Crystal; Space group; Case; experimental value; Theory; Remark; Result
As2O2Te; I4/mmm; -; -; DFT (r2SCAN); -; lowest optical phonon at the zone centre (negative if imaginary) -260.0 cm⁻¹
Ti4C2GeCd; P-6m2; -; -; DFT (r2SCAN); -; phonon-limited resistivity at 300 K 19.7 μΩ cm
RhIrCa2N2; Pmmm; on the lattice of Sr2IrRhN2; -; hybrid DFT (HSE06); -; computed band gap 0.00 eV
NiZrGe2; P4/nmm; -; -; LDA (VWN); -; density of states within about 0.2 eV of the Fermi level 0.638 states/eV per atom
AuAgZn2; Fm-3m; on the lattice of ScAgZn2; -; DFT-PBEsol; -; "density of states within about 0.2 eV of the Fermi level 0.244 states/eV per atom; mean Fermi velocity 14.06 10⁵ m/s; Drude plasma energy (mean over directions) 8.957 eV; resistivity times mean free path, ρλ (mean over directions) 8.683 10⁻¹⁶ Ω m²"
Pb2Ge2PAs3; C2; -; -; PET-OMAD-S (machine-learned potential); without LO-TO splitting; highest zone-center phonon frequency 355 cm-1
Cd2SrRbKS4; Cm; -; -; SG4; -; volume 27.5 Å³/atom
Cd2RuTi3; P4/mmm; -; -; DFT-PBEsol; -; "lattice constant a 3.052 Å; lattice constant c 10.80 Å; density 7.751 g/cm³; mean distance to the nearest neighbour 2.757 Å; mean distance from Cd to its 8 nearest neighbours 2.913 Å"
CaSr4Te5; I4/mmm; -; -; WC; -; hole mass (harmonic mean over directions) 0.335 m_e
lonsdaleite germanium; -; started as lonsdaleite; -; r2SCAN+D3(BJ); doubtful: the gap is so narrow that the bands may be crossed or inverted; computed band gap 0.11 eV
Sn3SeS5; P3m1; +0.75% biaxial strain in the (0001) plane; -; PET-MAD-S 1.6+D3(BJ) (machine-learned potential); without LO-TO splitting; highest zone-center phonon frequency 361 cm-1
wurtzite zinc oxide; P63mc; +1.2% biaxial strain in the (10-10) plane; unstrained ZnO (P63mc): highest zone-centre phonon 551.7 cm⁻¹ (single crystal, 10 K, inelastic neutron scattering); MACE-MPA-0 (machine-learned potential); without LO-TO splitting; highest zone-center phonon frequency 496 cm-1
ZrTiTe4; C2/m; at 3 GPa; -; HSE06+D3(BJ); -; density of states within about 0.2 eV of the Fermi level 0.230 states/eV per atom
LiScSTe; P3m1; -; -; hybrid DFT (HSE06); -; computed band gap 1.79 eV
Zn3Cu2Mg; P6/mmm; -; -; PET-OMAD-S (machine-learned potential); -; bulk modulus 94 GPa
LiIr2Zr; P4/mmm; -; -; DFT (LDA); doubtful; mean Fermi velocity 5.092 10⁵ m/s